BaHgO2 (P6322): theory against experiment

Volume. Calculations give 20.75 Å³/atom with r²SCAN+rVV10, 21.17 Å³/atom with r²SCAN and 21.08 Å³/atom with r²SCANh. In the lab it is 20.59 Å³/atom (diffraction).